Calculated properties

* Y6ScInN8 (R-3m): PET-OMat-S (machine-learned potential) (remark: without LO-TO splitting) highest zone-center phonon 561 cm-1
* MnFeCo4Ni2 (P3m1, No. 156), (0001)-plane biaxial strain: +2%: PBEsol strain normal to the (0001) plane -1.097 %
* Sc2H3P3O9 (P63/m, No. 176): SevenNet-0 (machine-learned potential) lowest optical phonon at the zone centre (negative if imaginary) 72.85 cm⁻¹
* TiNbN2 (P-6m2, No. 187): LDA density of states within about 0.2 eV of the Fermi level 0.455 states/eV per atom, mean Fermi velocity 3.746 10⁵ m/s
* ordered NaCl0.5Br0.5 (R-3m, No. 166): GW (G0W0 from PBE) calculated band gap 6.86 eV
* anti-rutile dititanium nitride: r²SCAN density of states within about 0.2 eV of the Fermi level 0.459 states/eV per atom
* Heusler MnNi2In: PBEsol density of states within about 0.2 eV of the Fermi level 0.699 states/eV per atom, mean Fermi velocity 4.593 10⁵ m/s, spin polarisation near the Fermi level -34.12 %, largest spin moment on one atom 3.561 μB [experiment: ordered moment = 3.7 μB (for Mn, 15 K, XMCD)]
* cubic boron arsenide, (001)-plane biaxial strain: +1%: PBE static dielectric constant 10.0
* moganite (silica), uniaxially strained by +1% along [001]: r²SCAN electron effective mass 0.50 m_e [experiment: SiO2 (amorphous): electron mass = 0.5 m_e (film, tunnelling effective mass, thermally grown thin oxide, Fowler-Nordheim tunnelling)]
* TiHf2O6 (C222, No. 21): PBEsol (remark: doubtful) hole mass (harmonic mean over directions) 1.872 m_e
* VFeTiO5 (Cm): PBEsol largest spin moment on one atom 3.237 μB
* ordered Mg0.5Zn0.5Se (P3m1, No. 156), (0001) biaxial strain, ε_∥ = +1.6%, ε_⊥ = 0: PBEsol energy relative to the unstrained cell 4.426 meV/atom, mean in-plane stress, positive in tension 1.877 GPa
* Ba2TiSnO6 (P4/mmm), +1.5% uniaxial strain along [110]: rigid-ion Morse (force field) volume 13.5 Å³/atom
* ordered Sc0.5Al0.5N (R-3m, No. 166): r²SCAN (remark: doubtful: it includes the strain energy of another functional's geometry) formation energy -1.76 eV/atom
* Cd3Hg3S4Se2 (Cm, No. 8), uniaxially strained by -0.8% along [100]: Stillinger-Weber (force field) energy relative to the unstrained cell 0.414 meV/atom, uniaxial stress, positive in tension -0.634 GPa
* MgMn6Sn6 (P6/mmm, No. 191): LDA (remark: doubtful: it includes the strain energy of another functional's geometry) formation energy 0.09 eV/atom
* MnFe2CoNi8 (P4/mmm, No. 123): MEAM (force field) shear modulus (Hill average) 86.73 GPa, Young's modulus (Hill average) 224.7 GPa, elastic constant C11 269.3 GPa, elastic constant C12 137.8 GPa, elastic constant C13 140.3 GPa, elastic constant C33 273.4 GPa
* ordered ZrS0.2Se1.8 (P3m1, No. 156): PBE+D3(BJ) density 5.510 g/cm³, mean distance to the nearest neighbour 2.668 Å, lattice constant a 3.729 Å, lattice constant c 30.01 Å, mean distance from the Zr site to its 6 nearest neighbours 2.673 Å
* Sc2GaIn3N6 (Cm, No. 8), (100)-plane biaxial strain: -1%: PBEsol electron effective mass 0.19 m_e
* NaCl-type lanthanum arsenide: PBE volume 29.7 Å³/atom [experiment: volume = 28.72 Å³/atom (diffraction)]
* BiSb3Se6, sheet: PBE0@PBE calculated band gap 1.65 eV
* Li2TiSiO5 (P4/nmm), +1.5% biaxial strain in the (001) plane: r²SCAN electron effective mass 2.43 m_e
* GeSb2Te4, sheet: PBE0@PBE calculated smallest direct gap 1.412 eV
* TiHfCN (Cm, No. 8): PBEsol density of states within about 0.2 eV of the Fermi level 0.315 states/eV per atom
* ordered W0.2Mo0.8 (I4/m, No. 87), (100)-plane biaxial strain: +1.5%: EAM (force field) volume 16.0 Å³/atom
* L10 NiPt (P4/mmm): SevenNet-l3i5 (machine-learned potential) volume 13.4 Å³/atom
* ordered Sc0.75In0.25N (P21/m, No. 11), uniaxial strain ∥ [100]: +1.5%, transverse dimensions constant: r²SCAN hole mass (harmonic mean over directions) 0.644 m_e, energy relative to the unstrained cell 2.938 meV/atom, uniaxial stress, positive in tension 5.735 GPa
* Pb2SbVO6 (Amm2, No. 38): PBEsol (remark: doubtful: the run may have ended in a false, metastable or unconverged electronic or spin state) volume 12.9 Å³/atom
* CdMnSe2 (Pm, No. 6): LDA (VWN) largest spin moment on one atom 4.128 μB
* Zr3Si3N8 (P-6, No. 174), constrained to the Ge3Si3N8 lattice: PBE electron effective mass 0.47 m_e
* Ni2CuSn (Amm2, No. 38), at a pressure of 3 GPa: PBE volume 13.2 Å³/atom [experiment: Ni2CuSn (Fm-3m) at ambient pressure: volume = 13.05 Å³/atom (diffraction)]
* Cs2PdF6 (Fm-3m, No. 225), uniaxially strained by -2% along [111]: r²SCAN volume 20.0 Å³/atom [experiment: unstrained Cs2PdF6 (Fm-3m): volume = 20.25 Å³/atom (diffraction)]